{"compound": "BaCoSn3 intermetallic", "space_group": "#107", "system": "under +1.2% shear between [110] and [001]", "method": "OFR2", "theoretical E_gap [eV]": 0.00}
{"compound": "AlGeP", "space_group": "#156", "method": "DFT-HSE06", "theoretical E_gap [eV]": 1.32}
{"compound": "Mg4RhNi2Ag intermetallic", "space_group": "#166", "method": "SevenNet-0 (machine-learned potential)", "volume per atom [Å³/atom]": 15.5}
{"compound": "ordered PbZr0.5Ti0.5O3", "space_group": "#25", "system": "under biaxial strain of -0.75% in the (001) plane", "method": "DFT-PBEsol", "unit-cell parameter a [Å]": 3.982, "lattice constant b [Å]": 7.881, "cell length c [Å]": 4.319, "crystal density [g/cc]": 7.958, "mean nearest-neighbor separation [Å]": 2.032, "d_min(Zr–first shell) [Å]": 1.964}
{"compound": "Pb3As2O8", "space_group": "C2/m", "system": "on the lattice of Pb3P2O8", "method": "HSEsol", "theoretical minimum vertical band gap [eV]": 4.509}
{"compound": "HfWSe4 (hafnium tungsten selenide)", "space_group": "#10", "method": "rVV10", "density of states within about 0.2 eV of the Fermi energy [states/eV per atom]": 0.567}
{"compound": "Ir7Zn", "space_group": "Fm-3m", "method": "GFN1-xTB (tight binding)", "volume per atom [Å³/atom]": 14.9}
{"compound": "CaEuFe4Si4 (calcium europium iron silicide)", "space_group": "#65", "system": "under biaxial strain of -1% in the (010) plane", "method": "DFT-r2SCAN", "remark": "doubtful: it relaxed to a cell whose proportions differ from the given one's by over 8%", "magnetization M [Bohr magnetons per atom]": 1.52}
{"compound": "SiCl4 (silicon(IV) chloride)", "space_group": "#217", "system": "at 1 gigapascals", "method": "MACE-MPA-0+D3(BJ) (machine-learned potential)", "volume per atom [Å³/atom]": 30.9}
{"compound": "C7H7Cl2CuN7", "space_group": "#2", "system": "at 3 gigapascals", "method": "DFT (LDA)", "magnetization M [Bohr magnetons per atom]": 0.04}
{"compound": "Ti2S3 (dititanium trisulfide)", "space_group": "#148", "system": "+1.5% uniaxial deformation along [11-20]", "method": "DFT-r2SCAN", "average transverse strain [%]": -0.307}
{"compound": "GeSSe", "space_group": "P63mc", "method": "rev-vdW-DF2", "remark": "without LO-TO splitting", "highest Γ-point phonon frequency [1/cm]": 341}
{"compound": "W3NbS4Se4", "space_group": "#44", "system": "+2% uniaxial deformation along [001]", "method": "r2SCAN+D3(BJ)", "d_max from Nb to its first coordination shell [Å]": 2.566, "average transverse strain [%]": -0.340}
{"compound": "KLiZnO2", "space_group": "C2/m", "system": "+2.4% uniaxial strain along [001]", "method": "DFT-r2SCAN", "d_max from O to its first coordination shell [Å]": 2.117, "average transverse strain [%]": -0.505}
{"compound": "CaCoSb2 (calcium cobalt antimonide)", "space_group": "#129", "system": "at 6 gigapascals", "method": "DFT-r2SCAN", "density of states within about 0.2 eV of the Fermi energy [states/eV per atom]": 0.505, "spin polarization ratio near the Fermi energy [%]": -2.41, "largest single-site spin moment (m_max) [Bohr magnetons]": 0.876}
{"compound": "MgZnC (magnesium zinc carbide)", "space_group": "#131", "method": "PET-OMat-S (machine-learned potential)", "volume per atom [Å³/atom]": 12.6}
{"compound": "AuCl3 (auric chloride)", "space_group": "#14", "system": "under +3% shear between [001] and [010]", "method": "rev-vdW-DF2", "median optical transition energy [eV]": 3.807, "elastic strain energy [meV/atom]": 0.856, "shear stress [GPa]": 0.349}
{"compound": "ordered Si0.5Ge0.5", "space_group": "#160", "method": "DFT-PBEsol", "enthalpy of formation [eV per atom]": 0.02}
{"compound": "MnPd8 intermetallic", "space_group": "#139", "system": "under biaxial strain of -1% in the (110) plane", "method": "DFT-PBEsol", "magnetization M [Bohr magnetons per atom]": 0.57}
{"compound": "C6Cl2N4S2", "space_group": "P21/c", "system": "at 2 GPa", "method": "r2SCAN+D3(BJ)", "volume per atom [Å³/atom]": 13.8, "expt.": "C6Cl2N4S2 (P21/c) at ambient pressure: volume 15.53 Å³/atom (293 K, diffraction)"}
{"compound": "LiHfRhGe (lithium hafnium rhodium germanide)", "space_group": "#216", "method": "DFT-r2SCAN", "hole effective mass mh* harmonically averaged over directions [m_0]": 0.547, "shear modulus (VRH average) [GPa]": 69.87, "Young's modulus E in the Hill approximation [GPa]": 181.8, "single-crystal elastic constant C11 [GPa]": 204.3, "single-crystal elastic constant C12 [GPa]": 126.9}
{"compound": "PdSe2 (palladium diselenide)", "space_group": "#205", "method": "PET-OMAD-S (machine-learned potential)", "remark": "doubtful: it includes the strain energy of another functional's geometry", "enthalpy of formation [eV per atom]": -0.30}
{"compound": "LaNa2BiS4 (lanthanum sodium bismuth sulfide)", "space_group": "#2", "method": "r2SCANh", "theoretical minimum vertical band gap [eV]": 3.511}
{"compound": "NiPb3N2O", "space_group": "#123", "method": "DFT-r2SCAN", "volume per atom [Å³/atom]": 17.6}
{"compound": "Sc2IrCrO8 (scandium iridium chromium oxide)", "space_group": "#65", "method": "DFT-PBEsol", "volume per atom [Å³/atom]": 11.0}
{"compound": "GaInO3 (gallium indium oxide)", "space_group": "#160", "method": "DFT-HSE06", "theoretical minimum vertical band gap [eV]": 2.223, "expt.": "GaInO3 (β-Ga2O3 type, C2/m): band gap 3.3 eV (approximate)"}
{"compound": "SrAs4O6Br2", "space_group": "#139", "method": "rVV10", "volume per atom [Å³/atom]": 16.3}
{"compound": "Pb3Au2Zn2P4 (lead gold zinc phosphide)", "space_group": "#164", "method": "PET-OMat-S (machine-learned potential)", "remark": "without LO-TO splitting", "highest Γ-point phonon frequency [1/cm]": 246}
{"compound": "TiVNi8 intermetallic", "space_group": "#47", "method": "SevenNet-l3i5 (machine-learned potential)", "remark": "without LO-TO splitting", "highest Γ-point phonon frequency [1/cm]": 284}
{"compound": "MgSn3 intermetallic", "space_group": "#123", "method": "DFT (LDA)", "volume per atom [Å³/atom]": 24.3}
{"compound": "CoPd2Zn intermetallic", "space_group": "#99", "system": "(001) plane strained biaxially by +1.5%, remaining dimensions unchanged", "method": "DFT (LDA)", "orbital contribution to the magnetic moment of the most magnetic element [Bohr magnetons]": 0.094, "elastic strain energy [meV/atom]": 7.385, "average in-plane normal stress (+ tensile, − compressive) [GPa]": 5.907}
{"compound": "LaNiAs2 (lanthanum nickel arsenide)", "space_group": "#129", "system": "under biaxial strain of -1% in the (001) plane", "method": "PET-MAD-S 1.6 (machine-learned potential)", "volume per atom [Å³/atom]": 20.1}